Calculated properties

PET-MAD-S 1.6 (machine-learned potential) run on Ag₃PS₄ in I-42m, No. 121, (001) plane strained biaxially by -2% finished: cell volume per atom = 21.5 Å3/atom [measured: unstrained Ag3PS4 (Pmn21): volume = 21.32 Å³/atom (diffraction)]
WC run on Na₂CAs₂ in I4/mmm, No. 139 finished: cell volume per atom = 31.9 Å3/atom
DFT-PBEsol run on Na₃CrBr₆ in P-31c, No. 163 finished: cell volume per atom = 28.3 Å3/atom
r2SCAN+rVV10 run on Ca₂Ag₂STeF₂ in P4mm, No. 99 finished: cell volume per atom = 18.7 Å3/atom
DFT-r2SCAN run on spinel MgCo₂O₄ finished: cell volume per atom = 9.4 Å3/atom
PET-OMat-S (machine-learned potential) run on antifluorite Mg₂C, uniaxial [111] strain of -1% finished: cell volume per atom = 13.5 Å3/atom
DFT-PBEsol run on HfZr₆N₇ in R-3m, No. 166, 12 GPa finished: cell volume per atom = 11.3 Å3/atom
PET-MAD-S 1.6+D3(BJ) (machine-learned potential) run on C₃H₁₂GaN in R3m, No. 160 finished: cell volume per atom = 9.6 Å3/atom [measured: volume = 9.78 Å³/atom (150 K, diffraction)]
r2SCAN+rVV10 run on PtSi₂O₄ in P2₁/c, No. 14, uniaxial [100] strain of -3% finished: cell volume per atom = 10.4 Å3/atom
r2SCAN+rVV10 run on LaCoAuGa₂ in P4/nmm, No. 129 finished: cell volume per atom = 18.7 Å3/atom
MACE-MPA-0+D3(BJ) (machine-learned potential) run on LiLaS₂ in R-3m, No. 166 finished: cell volume per atom = 21.9 Å3/atom
DFT-HSE06 run on Ni5Sn2 in P4/mmm finished: cell volume per atom = 13.9 Å3/atom
DFT-r2SCAN run on AgAu2Sn4 in R-3m finished: cell volume per atom = 24.0 Å3/atom
EAM (force field) run on Ti₃Cu₄ in I4/mmm, No. 139 finished: cell volume per atom = 14.4 Å3/atom [measured: volume = 13.86 Å³/atom (diffraction)]
GAM run on ordered HgS₀.₂₅Te₀.₇₅ in P-43m, No. 215, (001) plane strained biaxially by -0.75% finished: cell volume per atom = 36.3 Å3/atom
PET-OMat-S (machine-learned potential) run on Zr3Ti3Sn2Pb in P-62m finished: cell volume per atom = 21.4 Å3/atom